Calculated properties

Formula, Space group, Theory, Remark, Result, experiment
C₃₈H₁₂F₁₀N₄, P1̄, r2SCAN+rVV10, -, calculated minimum direct energy gap 1.64 eV, -
Pd₉TaMg₂, P4/mmm, DFT (r2SCAN), -, unscreened Drude plasma energy 4.04 eV; lowest principal unscreened plasma frequency 3.10 eV; −ε_1/ε_2 at 633 nm 0.04; opaque-surface solar absorptance α_sol 40 %; light transmittance τ_v of a 10 nm layer 14 %; spectral width of the hyperbolic regime 0.00 eV, -
InScCs₂I₆, Fm3̄m, r2SCAN+rVV10, -, calculated bandgap energy 1.87 eV, -
TaSr₂TlO₆, P2₁/c, DFT (r2SCAN), -, average electron effective mass 0.47 m0, -
beta-Na₂PO₃F, -, DFT (r2SCAN), -, formation energy from the elements -2.55 eV/atom, -
LaNiO3, R-3c, r2SCAN+U, "metallic, and in good metals electrons carry most of the heat", bulk/shear modulus ratio 2.29; compressional wave velocity 6.20 km/s; transverse elastic wave velocity v_t 3.26 km/s; mean sound velocity v_m 3.64 km/s; Θ_D 482 K; theoretical minimum κ_L 1.4 W/(m·K), "Debye temperature = 465 K (rhombohedral perovskite, single crystal, calorimetric, specific heat)"
SrFe₂S₄O₁₂, P2/m, r2SCAN+U shifted to the HSE06 gap, -, n(0) 1.86; ion-clamped dielectric constant 3.46; n at 589 nm 1.94; Δn(λ → ∞) 0.049; refractive-index anisotropy at 589 nm 0.046; Abbe value 12, -
TlNaKI₃, P2₁/m, r2SCAN+rVV10, -, average Bader volume per K atom 23.9 Å³; average Bader volume per Na atom 10.3 Å³; average Bader volume per Tl atom 33.1 Å³; average Bader volume per I atom 55.5 Å³, -
MgSe2, Pnnm, DFT (r2SCAN), -, pressure coefficient of the band gap dE_g/dP 11.4 meV/GPa; calculated band gap volume deformation potential -0.60 eV; calculated slope of the minimum direct gap vs. ln(V/V_0) 0.92 eV; bulk modulus (K) 52.7 GPa, -
AlRe₃Sc₂, P6₃/mmc, DFT (r2SCAN), -, EFG tensor eigenvalue V_zz for Sc -0.87 ×10²¹ V/m²; Sc quadrupolar asymmetry parameter η_Q 0.00; size of the Sc NMR quadrupolar coupling C_Q 4.64 MHz; frequency of the uppermost Sc NQR line 0.993 MHz; EFG tensor eigenvalue V_zz for Re -24.8 ×10²¹ V/m²; Re quadrupolar asymmetry parameter η_Q 0.89, -
Mn₂Ba₂Sb₂O, P6₃/mmc, hybrid DFT (HSE06), -, calculated minimum direct energy gap 1.62 eV; calculated SOC-corrected band gap 1.29 eV, "band gap = 0.61 eV (single crystal, transport gap)"
Ga₆MnY, P4/mmm, DFT (r2SCAN), -, average partial charge on yttrium by Bader partitioning 1.63 e; average partial charge on manganese by Bader partitioning 0.30 e; average partial charge on gallium by Bader partitioning -0.32 e, -
RhNiSr₃O₆, R3̄c, r2SCAN+U shifted to the HSE06 gap, -, n(0) 2.54; ion-clamped dielectric constant 6.44; Δn(λ → ∞) 0.826; refractive-index anisotropy at 589 nm 1.394; threshold energy for direct absorption of 1 per micrometer 1.55 eV; calculated excess of the optical onset over the energy gap 0.11 eV, -
Ga₃Zn₂Sr₃, Cmcm, DFT (r2SCAN), -, unscreened Drude plasma energy 2.87 eV; lowest principal unscreened plasma frequency 2.27 eV; lowest plasmon energy 11.54 eV; −ε_1/ε_2 at 633 nm 0.24; opaque-surface solar absorptance α_sol 43 %; light transmittance τ_v of a 10 nm layer 29 %, -
SnSb3, Pmm2, r2SCAN+rVV10, -, calculated SOC-corrected band gap 0.00 eV, -
Fe₉Ca₂O₁₃, C2/m, r2SCAN+U, -, total magnetic moment per atom 0.00 μB/atom, -